Calculated properties

DFT-PBEsol predicts that cubic aluminum phosphide has a max. Γ phonon freq. (computed cell) of 433.8 1/cm.

DFT-PBE predicts that LiZn$_{3}$ [No. 194] has a max. Γ phonon freq. (computed cell) of 365.4 1/cm.

DFT-PBEsol predicts that L10 PdAu [No. 123] has a max. Γ phonon freq. (computed cell) of 194.3 1/cm and an enthalpy of mixing ΔH$_{mix}$ with respect to pure Fm-3m palladium and Fm-3m gold of -78.39 meV per atom.

EAM (force field) gives Mg4AgAu3 [Im-3m] a max. Γ phonon freq. (computed cell) of 279.7 1/cm and a ΔE$_{mix}$ vs. Pm-3m MgAg and Pm-3m MgAu of 2.940 meV per atom.

DFT-PBEsol predicts that aluminum nitride [No. 216] has a max. Γ phonon freq. (computed cell) of 703.8 1/cm.

MACE-MPA-0 (machine-learned potential) gives RbNa$_{2}$ [No. 164] a max. Γ phonon freq. (computed cell) of 83.92 1/cm.

PET-OMAD-S (machine-learned potential) gives La$_{2}$BiSb [No. 123] a max. Γ phonon freq. (computed cell) of 101.6 1/cm and a ΔE$_{mix}$ vs. Fm-3m LaSb and Fm-3m LaBi of -2.792 meV per atom.

DFT-PBEsol gives rock-salt YSe [Fm-3m] a max. Γ phonon freq. (computed cell) of 214.5 1/cm and a VRH Poisson's ratio of 0.325.

DFT-PBEsol predicts that aluminum has a max. Γ phonon freq. (computed cell) of 325.0 1/cm, a VRH Poisson's ratio of 0.310, a longitudinal sound velocity v$_{l}$ (polycrystalline) of 6.853 km s⁻¹, a polycrystalline transverse sound velocity of 3.594 km s⁻¹ and a Debye temperature derived from elastic moduli of 472.8 K. Experiment gives it a Poisson's ratio of 0.33 (>99.5% pure), a longitudinal speed of sound of 6420 m/s (298 K, rolled), a transverse speed of sound of 3.04 km/s (298 K) and a Debye temperature of 428 K (low-temperature value).

PET-OMAD-S (machine-learned potential) predicts that ordered Na$_{1.75}$Li$_{0.25}$O [No. 215] has a max. Γ phonon freq. (computed cell) of 373.9 1/cm.

GFN1-xTB (tight binding) predicts that SnSi$_{5}$ [No. 119] (remark: doubtful: it relaxed to a cell whose proportions differ from the given one's by over 8%) has a max. Γ phonon freq. (computed cell) of 367.2 1/cm and an enthalpy of mixing ΔH$_{mix}$ with respect to pure I41/amd tin and I41/amd silicon of 26.12 meV per atom.

DFT-PBEsol predicts that ordered Mg$_{0.5}$Zn$_{0.5}$O [No. 123] has a max. Γ phonon freq. (computed cell) of 495.7 1/cm and a ΔE$_{mix}$ vs. Fm-3m MgO and Fm-3m ZnO of -7.574 meV per atom.

DFT-PBEsol predicts that B3 beryllium selenide has a max. Γ phonon freq. (computed cell) of 611.0 1/cm.

DFT (LDA) predicts that gold has a max. Γ phonon freq. (computed cell) of 155.4 1/cm, a VRH Poisson's ratio of 0.437, a longitudinal sound velocity v$_{l}$ (polycrystalline) of 3.407 km s⁻¹, a polycrystalline transverse sound velocity of 1.141 km s⁻¹ and a Debye temperature derived from elastic moduli of 151.2 K. Measurements on Au (Fm-3m) find a Poisson's ratio of 0.44 (293 K), a longitudinal speed of sound of 3240 m/s (293 K, hard drawn), a transverse speed of sound of 1.19 km/s (polycrystal) and a Debye temperature of 165 K (fcc).

DFT-PBEsol predicts that B2 TiRu [No. 221] has a max. Γ phonon freq. (computed cell) of 277.5 1/cm, a VRH Poisson's ratio of 0.284, a longitudinal sound velocity v$_{l}$ (polycrystalline) of 6.684 km s⁻¹, a polycrystalline transverse sound velocity of 3.668 km s⁻¹ and a Debye temperature derived from elastic moduli of 503.7 K.

PET-MAD-S 1.6 (machine-learned potential) predicts that CsKH$_{2}$F$_{4}$ [No. 97] has a max. Γ phonon freq. (computed cell) of 1498 1/cm.

DFT-PBE predicts that ordered K$_{1.25}$Na$_{0.75}$O [No. 215] has a max. Γ phonon freq. (computed cell) of 333.6 1/cm.

DFT-PBEsol gives Nb3In [Fm-3m] (remark: doubtful: differences from other cells or methods may come from unequal k-meshes, smearings or other settings) a max. Γ phonon freq. (computed cell) of 219.7 1/cm.

DFT-PBEsol gives bcc tantalum a max. Γ phonon freq. (computed cell) of 169.1 1/cm, a VRH Poisson's ratio of 0.358, a longitudinal sound velocity v$_{l}$ (polycrystalline) of 4.146 km s⁻¹, a polycrystalline transverse sound velocity of 1.949 km s⁻¹ and a Debye temperature derived from elastic moduli of 250.9 K. In experiments on it, the Poisson's ratio is 0.35 (body-centered cubic), the longitudinal speed of sound is 4159 m/s (293 K), the transverse speed of sound is 2036 m/s (293 K) and the Debye temperature is 230 K (approximate value).

DFT-PBEsol gives ordered ZnTe$_{0.5}$S$_{0.5}$ [No. 115] a max. Γ phonon freq. (computed cell) of 272.6 1/cm and a ΔE$_{mix}$ vs. F-43m ZnTe and F-43m ZnS of 63.08 meV per atom.

DFT-PBEsol gives InBP$_{2}$ [No. 115] a max. Γ phonon freq. (computed cell) of 635.8 1/cm.

rigid-ion Morse (force field) predicts that ordered Sn$_{0.25}$Si$_{0.75}$O$_{2}$ [No. 71] has a max. Γ phonon freq. (computed cell) of 1051 1/cm.

DFT-PBEsol gives Cu3Au-type Pt$_{3}$Zn a max. Γ phonon freq. (computed cell) of 220.5 1/cm, a VRH Poisson's ratio of 0.346, a longitudinal sound velocity v$_{l}$ (polycrystalline) of 4.406 km s⁻¹, a polycrystalline transverse sound velocity of 2.136 km s⁻¹ and a Debye temperature derived from elastic moduli of 292.8 K.

SevenNet-0 (machine-learned potential) predicts that ordered LiI$_{0.875}$Cl$_{0.125}$ [No. 225] has a max. Γ phonon freq. (computed cell) of 264.1 1/cm.

DFT-PBEsol gives Al$_{3}$BP$_{4}$ [No. 215] a max. Γ phonon freq. (computed cell) of 581.2 1/cm and a ΔE$_{mix}$ vs. F-43m BP and F-43m AlP of 159.1 meV per atom.

DFT (LDA) predicts that rock-salt lithium iodide has a max. Γ phonon freq. (computed cell) of 185.8 1/cm, a VRH Poisson's ratio of 0.230, a longitudinal sound velocity v$_{l}$ (polycrystalline) of 3.278 km s⁻¹, a polycrystalline transverse sound velocity of 1.942 km s⁻¹ and a Debye temperature derived from elastic moduli of 220.6 K. In the lab, LiI (Fm-3m) shows a Poisson's ratio of 0.262 (NaCl structure, polycrystal, 298 K, Voigt-Reuss-Hill average of single-crystal constants, from single-crystal elastic constants), a longitudinal speed of sound of 2.85 km/s (298 K), a transverse speed of sound of 1.608 km/s (isotropic speed) and a Debye temperature of 179.8 K (rock salt, single crystal, 295 K, from elastic constants, from Hill average velocities, ultrasonic pulse).

DFT-PBEsol gives Na4Br3Cl [Pm-3m] (remark: doubtful) a max. Γ phonon freq. (computed cell) of 160.8 1/cm.

DFT-PBEsol gives ordered BeSe$_{0.125}$S$_{0.875}$ [No. 216] a max. Γ phonon freq. (computed cell) of 659.9 1/cm and a ΔE$_{mix}$ vs. F-43m BeSe and F-43m BeS of 7.629 meV per atom.

PET-OMAD-S (machine-learned potential) gives BaLi$_{3}$ [No. 225] a max. Γ phonon freq. (computed cell) of 225.1 1/cm.

DFT-PBEsol gives MgAgSb [F-43m] a max. Γ phonon freq. (computed cell) of 196.9 1/cm, a VRH Poisson's ratio of 0.368, a longitudinal sound velocity v$_{l}$ (polycrystalline) of 3.876 km s⁻¹, a polycrystalline transverse sound velocity of 1.774 km s⁻¹ and a Debye temperature derived from elastic moduli of 210.6 K. In experiments on MgAgSb (I-4c2), the longitudinal speed of sound is 3.36 km/s and the transverse speed of sound is 1.715 km/s.

DFT-PBEsol gives ordered Mg$_{0.75}$Zn$_{0.25}$S [No. 215] a max. Γ phonon freq. (computed cell) of 341.7 1/cm and a ΔE$_{mix}$ vs. F-43m ZnS and F-43m MgS of 11.06 meV per atom.

DFT-PBEsol gives rock-salt calcium sulfide [No. 225] a max. Γ phonon freq. (computed cell) of 252.7 1/cm.